Compound & Space group & Case & Method & Remark & Result & expt. \\
\hline
Ba3Y & P-6m2 & - & HSE06 & doubtful & Fermi-surface average of v_F 1.648 10⁵ m/s & - \\
B19 AuTi & - & (001) biaxial strain, ε = +1.5% & r²SCAN+rVV10 & - & Fermi-surface average of v_F 3.649 10⁵ m/s; spin polarization P close to the Fermi level 9.85 %; largest local magnetic moment (spin contribution) 0.989 μ_B; energy difference ΔE with respect to the unstrained lattice 5.355 meV/atom; average in-plane stress (σ_xx + σ_yy)/2 (tensile > 0) 3.225 GPa & unstrained AuTi (orthorhombic Pmma): ordered moment 0.15 μB (for Ti, neutron diffraction) \\
LaAlSn & P-6m2 & - & LDA & doubtful & Fermi-surface average of v_F 3.555 10⁵ m/s & - \\
alpha-NiS & P63/mmc & - & HSEsol & doubtful & Fermi-surface average of v_F 4.290 10⁵ m/s & - \\
Au2CuSn & Pm & - & LDA & doubtful & Fermi-surface average of v_F 8.528 10⁵ m/s & - \\
TiNbMoCo & F-43m & - & PBEsol & doubtful & Fermi-surface average of v_F 3.071 10⁵ m/s & - \\
PtAg3 & Pm-3m & +3% uniaxial strain along [111] & MS-PBEl & doubtful & Fermi-surface average of v_F 8.840 10⁵ m/s & - \\
Ni2PdZn & P4/mmm & - & BLYP & doubtful & Fermi-surface average of v_F 2.728 10⁵ m/s & - \\
SZr & P4/nmm & (001) biaxial strain, ε = +1% & HSE03 & doubtful & Fermi-surface average of v_F 5.398 10⁵ m/s & - \\
AgCd2Pt & P4/mmm & in the unit cell of Mg2PtAg & r2SCAN & doubtful & Fermi-surface average of v_F 8.216 10⁵ m/s & - \\
NbCu2 & I4/mmm & - & WC & doubtful & Fermi-surface average of v_F 5.064 10⁵ m/s & - \\
AlC2Ti & P3m1 & in the unit cell of WAlC2 & PBEsol & - & Fermi-surface average of v_F 1.770 10⁵ m/s; spin polarization P close to the Fermi level -28.81 % & - \\
HfTaInAl & P4mm & - & r2SCAN & doubtful & Fermi-surface average of v_F 4.652 10⁵ m/s; c-axis Drude plasma frequency 3.623 eV; ρλ product along [001] 24.87 10⁻¹⁶ Ω m² & - \\
Hf2MnRh & P4/mmm & +1.6% axial strain along [110] at fixed cross-section & PBEsol & doubtful & Fermi-surface average of v_F 3.753 10⁵ m/s & - \\
CaRuY2 & P4/mmm & - & r2SCAN & doubtful & Fermi-surface average of v_F 2.946 10⁵ m/s & - \\
AgIn2Sn & P4mm & - & SCAN & doubtful & Fermi-surface average of v_F 9.050 10⁵ m/s & - \\
B11 AgTi & - & - & revTPSS & doubtful & Fermi-surface average of v_F 4.031 10⁵ m/s & - \\
Ba2CoGa & R3m & - & LDA & doubtful & Fermi-surface average of v_F 2.232 10⁵ m/s & - \\
MgRhSc2 & P4mm & pressure: 6 GPa & r2SCAN & - & Fermi-surface average of v_F 2.720 10⁵ m/s; spin polarization P close to the Fermi level 29.87 %; largest local magnetic moment (spin contribution) 0.604 μ_B & - \\
Co2MgNb & P4/mmm & - & r²SCAN-L & doubtful & Fermi-surface average of v_F 3.474 10⁵ m/s & - \\
AuSn2In & I4/mmm & - & AM05 & doubtful & Fermi-surface average of v_F 11.14 10⁵ m/s & - \\
Ca2InPt & P4/mmm & - & LDA (VWN) & doubtful & Fermi-surface average of v_F 6.115 10⁵ m/s & - \\
CaSn2Sb & P4/mmm & -1.5% biaxial strain in the (001) plane & HSE06 & doubtful & Fermi-surface average of v_F 7.822 10⁵ m/s; energy difference ΔE with respect to the unstrained lattice 2.925 meV/atom & - \\
Cu3Au-type MnNi3 & - & in the unit cell of Ni3Pd & LAK & doubtful & Fermi-surface average of v_F 4.365 10⁵ m/s & - \\
Cd3Mg & I4/mmm & - & r2SCAN & doubtful & Fermi-surface average of v_F 12.01 10⁵ m/s & - \\
Al2GeSi & Cm & - & HSE06 & doubtful & Fermi-surface average of v_F 9.481 10⁵ m/s & - \\
AgGa2Ge & P4/mmm & in the unit cell of MgGa2Ge & rVV10 & doubtful & Fermi-surface average of v_F 11.03 10⁵ m/s & - \\
IrCuAl2 & P-6m2 & on the lattice of NiCuAl2 & SOGGA11 & doubtful & Fermi-surface average of v_F 5.040 10⁵ m/s & - \\
Pt2InZn & Pmmm & - & SCAN & doubtful & Fermi-surface average of v_F 10.31 10⁵ m/s & - \\
RhRuTa2 & P4/mmm & - & HSE06 & doubtful & Fermi-surface average of v_F 4.519 10⁵ m/s & - \\
BaAgC2 & P4/mmm & - & PBEsol & doubtful & Fermi-surface average of v_F 2.373 10⁵ m/s & - \\
AgLa2Y & I-4m2 & on the lattice of MgLa2Y & r²SCAN+SOC & - & Fermi-surface average of v_F 2.326 10⁵ m/s & - \\